Simulation summary

PBEsol, harmonic predicts that YAuSiH (P-3m1, trigonal) has a lowest Γ-point optical phonon frequency (PBEsol, negative if imaginary) of 77 1/cm, a highest zone-centre vibrational frequency in PBEsol neglecting LO–TO splitting of 1064 1/cm, a lowest phonon frequency at cell-doubling q-points (PBEsol, negative if imaginary) of 36 1/cm, a most negative phonon frequency (PBEsol, 0 if no imaginary modes) of 0 1/cm, a maximum phonon frequency (PBEsol) of 1064 1/cm and a mean vibrational frequency calculated with the PBEsol functional of 346 1/cm. PBEsol, harmonic gives BaCdTi₂O₆ (R3, rhombohedral) a lowest Γ-point optical phonon frequency (PBEsol, negative if imaginary) of 92 1/cm, a highest zone-centre vibrational frequency in PBEsol neglecting LO–TO splitting of 776 1/cm, a lowest phonon frequency at cell-doubling q-points (PBEsol, negative if imaginary) of 72 1/cm, a most negative phonon frequency (PBEsol, 0 if no imaginary modes) of 0 1/cm, a maximum phonon frequency (PBEsol) of 781 1/cm and a mean vibrational frequency calculated with the PBEsol functional of 315 1/cm. PBEsol, harmonic predicts that CuSiP₂ (I-42d, tetragonal) has a lowest Γ-point optical phonon frequency (PBEsol, negative if imaginary) of 97 1/cm, a highest zone-centre vibrational frequency in PBEsol neglecting LO–TO splitting of 459 1/cm, a lowest phonon frequency at cell-doubling q-points (PBEsol, negative if imaginary) of 44 1/cm, a maximum phonon frequency (PBEsol) of 459 1/cm, a mean vibrational frequency calculated with the PBEsol functional of 268 1/cm and a top-to-bottom frequency ratio of the lowest-lying gap in the PBEsol phonon spectrum (1 when there is no gap) of 1.12. PBEsol, harmonic gives SrIr₂Ge₂ (I4/mmm, tetragonal) (element: Ge) a lowest Γ-point optical phonon frequency (PBEsol, negative if imaginary) of 118 1/cm, a highest zone-centre vibrational frequency in PBEsol neglecting LO–TO splitting of 252 1/cm, a lowest phonon frequency at cell-doubling q-points (PBEsol, negative if imaginary) of 59 1/cm, a most negative phonon frequency (PBEsol, 0 if no imaginary modes) of 0 1/cm, a maximum phonon frequency (PBEsol) of 253 1/cm and a mean vibrational frequency calculated with the PBEsol functional of 157 1/cm. PBEsol, harmonic gives YBi (yttrium bismuthide) (P6₃/mmc, hexagonal) (element: Y) a lowest Γ-point optical phonon frequency (PBEsol, negative if imaginary) of 51 1/cm, a highest zone-centre vibrational frequency in PBEsol neglecting LO–TO splitting of 180 1/cm, a lowest phonon frequency at cell-doubling q-points (PBEsol, negative if imaginary) of 28 1/cm, a most negative phonon frequency (PBEsol, 0 if no imaginary modes) of 0 1/cm, a maximum phonon frequency (PBEsol) of 180 1/cm and a mean vibrational frequency calculated with the PBEsol functional of 104 1/cm. PBEsol, harmonic gives TaH (tantalum monohydride) (I-4m2, tetragonal) a lowest Γ-point optical phonon frequency (PBEsol, negative if imaginary) of 1118 1/cm, a highest zone-centre vibrational frequency in PBEsol neglecting LO–TO splitting of 1384 1/cm, a lowest phonon frequency at cell-doubling q-points (PBEsol, negative if imaginary) of 114 1/cm, a most negative phonon frequency (PBEsol, 0 if no imaginary modes) of 0 1/cm, a maximum phonon frequency (PBEsol) of 1448 1/cm and a mean vibrational frequency calculated with the PBEsol functional of 723 1/cm. Measurements on CuInO2 (R-3m) find a highest zone-centre phonon of 678 cm⁻¹ (3-layer polytype, powder, Raman). PBEsol, harmonic gives delafossite CuInO2 (R-3m) (element: Cu) a lowest Γ-point optical phonon frequency (PBEsol, negative if imaginary) of 125 1/cm, a highest zone-centre vibrational frequency in PBEsol neglecting LO–TO splitting of 655 1/cm, a lowest phonon frequency at cell-doubling q-points (PBEsol, negative if imaginary) of 37 1/cm, a most negative phonon frequency (PBEsol, 0 if no imaginary modes) of 0 1/cm, a maximum phonon frequency (PBEsol) of 708 1/cm and a mean vibrational frequency calculated with the PBEsol functional of 304 1/cm. PBEsol, harmonic predicts that SrPt₃P (P4/nmm, tetragonal) (element: Sr) has a lowest Γ-point optical phonon frequency (PBEsol, negative if imaginary) of 49 1/cm, a highest zone-centre vibrational frequency in PBEsol neglecting LO–TO splitting of 435 1/cm, a lowest phonon frequency at cell-doubling q-points (PBEsol, negative if imaginary) of 38 1/cm, a most negative phonon frequency (PBEsol, 0 if no imaginary modes) of 0 1/cm, a maximum phonon frequency (PBEsol) of 441 1/cm and a mean vibrational frequency calculated with the PBEsol functional of 149 1/cm. PBEsol, harmonic gives KCuS (Pnma) a lowest Γ-point optical phonon frequency (PBEsol, negative if imaginary) of 28 1/cm, a highest zone-centre vibrational frequency in PBEsol neglecting LO–TO splitting of 438 1/cm, a lowest phonon frequency at cell-doubling q-points (PBEsol, negative if imaginary) of 15 1/cm, a most negative phonon frequency (PBEsol, 0 if no imaginary modes) of 0 1/cm, a maximum phonon frequency (PBEsol) of 440 1/cm and a mean vibrational frequency calculated with the PBEsol functional of 159 1/cm. PBEsol, harmonic gives NiSiS (Pca2₁, orthorhombic) a lowest Γ-point optical phonon frequency (PBEsol, negative if imaginary) of 159 1/cm, a highest zone-centre vibrational frequency in PBEsol neglecting LO–TO splitting of 443 1/cm, a lowest phonon frequency at cell-doubling q-points (PBEsol, negative if imaginary) of 99 1/cm, a most negative phonon frequency (PBEsol, 0 if no imaginary modes) of 0 1/cm, a maximum phonon frequency (PBEsol) of 459 1/cm and a mean vibrational frequency calculated with the PBEsol functional of 290 1/cm. PBEsol, harmonic gives GaZr₂GeTe₂ (P-4m2, tetragonal) a lowest Γ-point optical phonon frequency (PBEsol, negative if imaginary) of 95 1/cm, a highest zone-centre vibrational frequency in PBEsol neglecting LO–TO splitting of 222 1/cm, a lowest phonon frequency at cell-doubling q-points (PBEsol, negative if imaginary) of 55 1/cm, a most negative phonon frequency (PBEsol, 0 if no imaginary modes) of 0 1/cm, a maximum phonon frequency (PBEsol) of 225 1/cm and a mean vibrational frequency calculated with the PBEsol functional of 152 1/cm. PBEsol, harmonic predicts that PrCdCo₂O₆ (R32, rhombohedral) has a lowest Γ-point optical phonon frequency (PBEsol, negative if imaginary) of 39 1/cm, a highest zone-centre vibrational frequency in PBEsol neglecting LO–TO splitting of 599 1/cm, a lowest phonon frequency at cell-doubling q-points (PBEsol, negative if imaginary) of -27 1/cm and a maximum phonon frequency (PBEsol) of 599 1/cm. PBEsol, harmonic predicts that LuAuAl (P-62m, hexagonal) (element: Au) has a lowest Γ-point optical phonon frequency (PBEsol, negative if imaginary) of 79 1/cm, a highest zone-centre vibrational frequency in PBEsol neglecting LO–TO splitting of 282 1/cm, a lowest phonon frequency at cell-doubling q-points (PBEsol, negative if imaginary) of 49 1/cm, a most negative phonon frequency (PBEsol, 0 if no imaginary modes) of 0 1/cm, a maximum phonon frequency (PBEsol) of 297 1/cm and a mean vibrational frequency calculated with the PBEsol functional of 143 1/cm. PBEsol, harmonic gives BaAg₂GeS₄ (I-42m, tetragonal) (element: Ag) a lowest Γ-point optical phonon frequency (PBEsol, negative if imaginary) of -14 1/cm, a highest zone-centre vibrational frequency in PBEsol neglecting LO–TO splitting of 386 1/cm, a lowest phonon frequency at cell-doubling q-points (PBEsol, negative if imaginary) of 21 1/cm, a most negative phonon frequency (PBEsol, 0 if no imaginary modes) of -14 1/cm and a maximum phonon frequency (PBEsol) of 402 1/cm. PBEsol, harmonic predicts that SmCo₂Si₂ (I4/mmm, tetragonal) has a lowest Γ-point optical phonon frequency (PBEsol, negative if imaginary) of 155 1/cm, a highest zone-centre vibrational frequency in PBEsol neglecting LO–TO splitting of 399 1/cm, a lowest phonon frequency at cell-doubling q-points (PBEsol, negative if imaginary) of 105 1/cm, a most negative phonon frequency (PBEsol, 0 if no imaginary modes) of 0 1/cm, a maximum phonon frequency (PBEsol) of 399 1/cm and a mean vibrational frequency calculated with the PBEsol functional of 251 1/cm. PBEsol, harmonic predicts that MgPd₂Al (Fm-3m, cubic) (element: Pd) has a lowest Γ-point optical phonon frequency (PBEsol, negative if imaginary) of 125 1/cm, a highest zone-centre vibrational frequency in PBEsol neglecting LO–TO splitting of 307 1/cm, a lowest phonon frequency at cell-doubling q-points (PBEsol, negative if imaginary) of 79 1/cm, a most negative phonon frequency (PBEsol, 0 if no imaginary modes) of 0 1/cm, a maximum phonon frequency (PBEsol) of 331 1/cm and a mean vibrational frequency calculated with the PBEsol functional of 187 1/cm. PBEsol, harmonic predicts that rhombohedral PZO (R3m, rhombohedral) has a lowest Γ-point optical phonon frequency (PBEsol, negative if imaginary) of 84 1/cm, a highest zone-centre vibrational frequency in PBEsol neglecting LO–TO splitting of 558 1/cm, a lowest phonon frequency at cell-doubling q-points (PBEsol, negative if imaginary) of -78 1/cm, a most negative phonon frequency (PBEsol, 0 if no imaginary modes) of -78 1/cm and a maximum phonon frequency (PBEsol) of 788 1/cm. PBEsol, harmonic predicts that CoMnF₄ (R-3m, rhombohedral) has a lowest Γ-point optical phonon frequency (PBEsol, negative if imaginary) of 129 1/cm, a highest zone-centre vibrational frequency in PBEsol neglecting LO–TO splitting of 358 1/cm, a lowest phonon frequency at cell-doubling q-points (PBEsol, negative if imaginary) of -53 1/cm, a most negative phonon frequency (PBEsol, 0 if no imaginary modes) of -53 1/cm and a maximum phonon frequency (PBEsol) of 430 1/cm. PBEsol, harmonic predicts that β-sodium thioantimonate (element: Na) has a lowest Γ-point optical phonon frequency (PBEsol, negative if imaginary) of 61 1/cm, a highest zone-centre vibrational frequency in PBEsol neglecting LO–TO splitting of 366 1/cm, a lowest phonon frequency at cell-doubling q-points (PBEsol, negative if imaginary) of -39 1/cm, a most negative phonon frequency (PBEsol, 0 if no imaginary modes) of -39 1/cm and a maximum phonon frequency (PBEsol) of 384 1/cm. PBEsol, harmonic gives SnPO₃F (tin(II) monofluorophosphate) (P1, triclinic) a lowest Γ-point optical phonon frequency (PBEsol, negative if imaginary) of 35 1/cm, a highest zone-centre vibrational frequency in PBEsol neglecting LO–TO splitting of 1133 1/cm, a lowest phonon frequency at cell-doubling q-points (PBEsol, negative if imaginary) of 14 1/cm and a maximum phonon frequency (PBEsol) of 1183 1/cm. PBEsol, harmonic predicts that LaF3 (Pmmn) has a lowest Γ-point optical phonon frequency (PBEsol, negative if imaginary) of 66 1/cm, a highest zone-centre vibrational frequency in PBEsol neglecting LO–TO splitting of 456 1/cm, a lowest phonon frequency at cell-doubling q-points (PBEsol, negative if imaginary) of -68 1/cm, a most negative phonon frequency (PBEsol, 0 if no imaginary modes) of -68 1/cm and a maximum phonon frequency (PBEsol) of 489 1/cm. Experiment gives Cs2AgBiCl6 (Fm-3m) a highest zone-centre phonon of 280 cm⁻¹ (single crystal, Raman spectroscopy at 532 nm). PBEsol, harmonic gives Cs2AgBiCl6 (P-3m1) a lowest Γ-point optical phonon frequency (PBEsol, negative if imaginary) of 22 1/cm, a highest zone-centre vibrational frequency in PBEsol neglecting LO–TO splitting of 249 1/cm, a lowest phonon frequency at cell-doubling q-points (PBEsol, negative if imaginary) of -7 1/cm and a maximum phonon frequency (PBEsol) of 249 1/cm. PBEsol, harmonic predicts that TaAu₂ (P6/mmm, hexagonal) (element: Au) has a lowest Γ-point optical phonon frequency (PBEsol, negative if imaginary) of 47 1/cm, a highest zone-centre vibrational frequency in PBEsol neglecting LO–TO splitting of 179 1/cm, a lowest phonon frequency at cell-doubling q-points (PBEsol, negative if imaginary) of 42 1/cm, a most negative phonon frequency (PBEsol, 0 if no imaginary modes) of 0 1/cm, a maximum phonon frequency (PBEsol) of 191 1/cm and a mean vibrational frequency calculated with the PBEsol functional of 120 1/cm. PBEsol, harmonic predicts that Li2CaMgCl6 (C2/c) has a lowest Γ-point optical phonon frequency (PBEsol, negative if imaginary) of 51 1/cm, a highest zone-centre vibrational frequency in PBEsol neglecting LO–TO splitting of 392 1/cm, a lowest phonon frequency at cell-doubling q-points (PBEsol, negative if imaginary) of 29 1/cm, a most negative phonon frequency (PBEsol, 0 if no imaginary modes) of 0 1/cm, a maximum phonon frequency (PBEsol) of 423 1/cm and a mean vibrational frequency calculated with the PBEsol functional of 191 1/cm. PBEsol, harmonic gives Ca4Pd7Ge6 (Im-3m) (element: Pd) a lowest Γ-point optical phonon frequency (PBEsol, negative if imaginary) of 64 1/cm, a highest zone-centre vibrational frequency in PBEsol neglecting LO–TO splitting of 253 1/cm, a lowest phonon frequency at cell-doubling q-points (PBEsol, negative if imaginary) of 53 1/cm, a most negative phonon frequency (PBEsol, 0 if no imaginary modes) of 0 1/cm, a maximum phonon frequency (PBEsol) of 253 1/cm and a mean vibrational frequency calculated with the PBEsol functional of 152 1/cm. PBEsol, harmonic predicts that ThRhP (I41md) has a lowest Γ-point optical phonon frequency (PBEsol, negative if imaginary) of 51 1/cm, a highest zone-centre vibrational frequency in PBEsol neglecting LO–TO splitting of 368 1/cm, a lowest phonon frequency at cell-doubling q-points (PBEsol, negative if imaginary) of 12 1/cm, a most negative phonon frequency (PBEsol, 0 if no imaginary modes) of 0 1/cm, a maximum phonon frequency (PBEsol) of 375 1/cm and a mean vibrational frequency calculated with the PBEsol functional of 164 1/cm. PBEsol, harmonic gives AgYS₂ (R-3m, rhombohedral) (element: Ag) a lowest Γ-point optical phonon frequency (PBEsol, negative if imaginary) of 42 1/cm, a highest zone-centre vibrational frequency in PBEsol neglecting LO–TO splitting of 273 1/cm, a lowest phonon frequency at cell-doubling q-points (PBEsol, negative if imaginary) of -32 1/cm, a most negative phonon frequency (PBEsol, 0 if no imaginary modes) of -32 1/cm and a maximum phonon frequency (PBEsol) of 297 1/cm. PBEsol, harmonic predicts that SrAg2Sn2 (I4/mmm) (element: Sr) has a lowest Γ-point optical phonon frequency (PBEsol, negative if imaginary) of -13 1/cm, a highest zone-centre vibrational frequency in PBEsol neglecting LO–TO splitting of 174 1/cm, a lowest phonon frequency at cell-doubling q-points (PBEsol, negative if imaginary) of -8 1/cm, a most negative phonon frequency (PBEsol, 0 if no imaginary modes) of -13 1/cm and a maximum phonon frequency (PBEsol) of 187 1/cm. PBEsol, harmonic gives UFe₃B₂ (P6/mmm, hexagonal) a lowest Γ-point optical phonon frequency (PBEsol, negative if imaginary) of 36 1/cm, a highest zone-centre vibrational frequency in PBEsol neglecting LO–TO splitting of 704 1/cm, a lowest phonon frequency at cell-doubling q-points (PBEsol, negative if imaginary) of 37 1/cm, a most negative phonon frequency (PBEsol, 0 if no imaginary modes) of -11 1/cm and a maximum phonon frequency (PBEsol) of 766 1/cm. PBEsol, harmonic gives LaIrGe₃ (I4mm, tetragonal) (element: La) a lowest Γ-point optical phonon frequency (PBEsol, negative if imaginary) of 94 1/cm, a highest zone-centre vibrational frequency in PBEsol neglecting LO–TO splitting of 261 1/cm, a lowest phonon frequency at cell-doubling q-points (PBEsol, negative if imaginary) of 58 1/cm, a most negative phonon frequency (PBEsol, 0 if no imaginary modes) of 0 1/cm, a maximum phonon frequency (PBEsol) of 281 1/cm and a mean vibrational frequency calculated with the PBEsol functional of 148 1/cm. PBEsol, harmonic gives Ta₃Nb₃BeSn₂ (P-62m, hexagonal) (element: Sn) a lowest Γ-point optical phonon frequency (PBEsol, negative if imaginary) of 96 1/cm, a highest zone-centre vibrational frequency in PBEsol neglecting LO–TO splitting of 648 1/cm, a lowest phonon frequency at cell-doubling q-points (PBEsol, negative if imaginary) of 45 1/cm, a most negative phonon frequency (PBEsol, 0 if no imaginary modes) of 0 1/cm, a maximum phonon frequency (PBEsol) of 672 1/cm and a mean vibrational frequency calculated with the PBEsol functional of 199 1/cm. PBEsol, harmonic gives Sr₂CoTaO₆ (Fm-3m, cubic) a lowest Γ-point optical phonon frequency (PBEsol, negative if imaginary) of -27 1/cm, a highest zone-centre vibrational frequency in PBEsol neglecting LO–TO splitting of 845 1/cm, a lowest phonon frequency at cell-doubling q-points (PBEsol, negative if imaginary) of 71 1/cm, a most negative phonon frequency (PBEsol, 0 if no imaginary modes) of -27 1/cm, a maximum phonon frequency (PBEsol) of 845 1/cm and an octahedral tilt mode frequency (PBEsol, negative if imaginary) of -27 1/cm.